crystal  space group  case  theory  remark  volume per atom [A^3/atom]  experiment
ordered Sn0.75Ge0.25  C2/m  +1.5% uniaxial strain parallel to [100]  PBEsol  -  25  -
K3In3Bi2  P-6m2  -  PBEsol  doubtful: the k-mesh, or the interpolation on it, may be too coarse  37  -
In3AlO6  R3  +1% biaxial strain in the (10-10) plane  LDA  -  11  -
ScAl5N6  C2/m  +2% uniaxial strain parallel to [010]  PET-OMat-S+D3(BJ) (machine-learned potential)  -  9  -
PbSiC2  Pmm2  -  rev-vdW-DF2  -  16  -
TiO2  Fd-3m  -  PBEsol  -  24  TiO2 (P42/mnm): volume = 10.39 Å³/atom (300 K, diffraction)
fluorite CdF2  Fm-3m  -  r2SCAN  -  13  volume = 13.03 Å³/atom (diffraction)
fluorite ceric oxide  -  under biaxial strain of +1% in the (001) plane  PBE+D3  -  14  unstrained CeO2 (Fm-3m): volume = 13.19 Å³/atom (295 K, diffraction)
NbW2  Fmmm  under biaxial strain of +1.6% in the (001) plane  MACE-MPA-0 (machine-learned potential)  -  17  -
cubic BaCl2  Fm-3m  +1% uniaxial strain along [001]  LDA  -  31  unstrained BaCl2 (Fm-3m): volume = 32.95 Å³/atom (diffraction)
HfZn2Ga  P4/mmm  -  PBEsol  -  16  -
AgPtCu  P3m1  -  PBE  -  15  -
ordered PtGe0.25Si0.75  R3m  -  PBE  -  16  -
W2IrPt  Pmm2  -  PBEsol  -  15  -
Mg4CuSe5  I4/mmm  under biaxial strain of +1.5% in the (001) plane  PET-OMat-S (machine-learned potential)  -  21  -
CaCdSn  P-62m  -  MACE-MPA-0 (machine-learned potential)  -  27  -
CdZnSe2  P3m1  -  Stillinger-Weber (force field)  -  25  -
ordered NbS0.5Se1.5  P3m1  -  GFN1-xTB (tight binding)  -  17  -
InPb4Te5  I4/mmm  -1% uniaxial strain parallel to [100]  PBEsol  -  33  -
Al2GaAs3  I-4m2  under biaxial strain of +3% in the (110) plane  PBEsol+D3  -  24  -
Sn3Ge2Si  P3m1  -  LDA  -  27  -
Sc2AlInN4  Imma  Imma atomic arrangement with 46% mixed pairs  PET-MAD-S 1.6 (machine-learned potential)  -  11  -
Sn2GeSeTe2  P3m1  -  PET-MAD-S 1.6 (machine-learned potential)  -  30  -
W2TiReS8  P3m1  -  PBE+D3(BJ)  -  17  -